Simulation summary

LDA gives monoclinic MgZnSe₂ [No. 8] (uniaxial strain ε = +2.4% along [001]) an electron band mass of 0.13 m_e.

rev-vdW-DF2 gives trigonal Sn₂Mo₂SSe₇ [No. 156] ((11-20)-plane biaxial strain: +0.8%) a volume of 22.9 Å³ per atom.

revTPSS gives rhombohedral Zr₃Sn₃N₈ [No. 146] an electron band mass of 0.27 m_e.

LDA gives trigonal Ru₆CN₂ [No. 149] a DOS within ~0.2 eV of EF of 0.913 states/eV per atom.

r²SCAN gives monoclinic GaAl₂N₃ [No. 8] (Cm chemical order, 50% hetero-pairs) a formation energy per atom of -1.30 eV/atom.

GGA-PBEsol gives MgZnO2 [P3m1] (-3% uniaxial strain along [0001]) a mean ε_trans of 1.003 %.

GGA-PBE predicts that ZrW2MoN4 [P2/m] (-1% biaxial strain in the (001) plane) has a DOS within ~0.2 eV of EF of 0.404 states/eV per atom.

rSCAN gives B2 nickel monoaluminide a volume of 11.7 Å³ per atom. In the lab, it shows a volume of 11.96 Å³/atom (diffraction).

TPSS gives hexagonal manganese telluride (MnTe) [No. 194] ((0001)-plane biaxial strain: +2.4%) a total magnetic moment per atom of 0.00 μB/atom.

rigid-ion Morse (force field) predicts that cubic MgZnAl₄O₈ [No. 216] ((001)-plane biaxial strain: +2.4%) has a volume of 9.5 Å³ per atom.

rSCAN gives tetragonal MnFePt₃Ni₃ [No. 99] a calculated bandgap energy of 0.00 eV.

GGA-PBEsol predicts that Al3AsSb2 [P3m1] (-3% biaxial strain in the (10-10) plane, other dimensions held) has an average nearest-neighbor distance of 2.512 Å, a shortest Sb nearest-neighbour distance of 2.580 Å and a longest center-to-vertex distance in the Sb coordination polyhedron of 2.604 Å.

r²SCAN gives Co2NiCu [Cm] a total magnetic moment per atom of 1.08 μB/atom.

HSE06@PBE predicts that monoclinic Ga₃AlO₆ [No. 8] ((100)-plane biaxial strain: -2.4%) has a calculated direct gap Eg,dir of 4.417 eV. Experimentally, Al0.5Ga1.5O3 (alloy, monoclinic beta, C2/m) has a band gap of 5.15 eV (film, XPS energy loss onset).

revPBE+D3(BJ) predicts that zinc blende ZnSe [No. 216] has a K0 of 66 GPa. As measured, it has a bulk modulus of 62 GPa (zincblende, ultrasonic).

LDA gives tetragonal ZnSc₂SiO₆ [No. 87] (at p = 4 GPa) a volume of 9.2 Å³ per atom.

PET-OMAD-S (machine-learned potential) gives B2 YZn [No. 221] a volume of 21.8 Å³ per atom. In the lab, it shows a volume of 22.56 Å³/atom (diffraction).

r2SCAN+rVV10 gives graphite (carbon) [No. 194] ((0001)-plane biaxial strain: +0.5%) (remark: without LO-TO splitting) an ω_max(Γ) of 1575 cm^-1. In experiments on unstrained C (graphite, P63/mmc), the highest zone-centre phonon is 1587 cm⁻¹ (single crystal, E1u mode, infrared-active).

GGA-PBE predicts that tetragonal lanthanum oxychloride has a modulus of rigidity (Hill average) of 32.43 GPa, a Young's modulus (Voigt–Reuss–Hill average) of 83.91 GPa, an elastic constant C11 of 130.1 GPa, an elastic constant C12 of 46.72 GPa and an elastic constant C13 of 49.53 GPa.

PET-OMat-S (machine-learned potential) predicts that monoclinic Nb₃ZrC₂ [No. 8] has a K0 of 178 GPa.

PET-OMat-S (machine-learned potential) predicts that cubic Ni₂AgSn [No. 225] ((111)-plane biaxial strain: +2.4%) has a strain energy per atom of 12.32 meV atom⁻¹ and a mean in-plane stress σ∥ (positive = tensile) of 5.402 GPa.

PET-OMAD-S (machine-learned potential) predicts that GeSn2C2 [R3m] has a formation energy per atom of 0.56 eV/atom.

r²SCAN predicts that an ultrathin sheet of SnSSe has an average in-plane Young's modulus Y2D of 69.56 N/m.

GGA-PBEsol gives rhombohedral Y₂ScGaN₄ [No. 160] an orientationally averaged effective hole mass (harmonic average) of 0.584 m_e, a modulus of rigidity (Hill average) of 80.44 GPa, a Young's modulus (Voigt–Reuss–Hill average) of 211.0 GPa, an elastic constant C11 of 324.1 GPa and an elastic constant C12 of 138.7 GPa.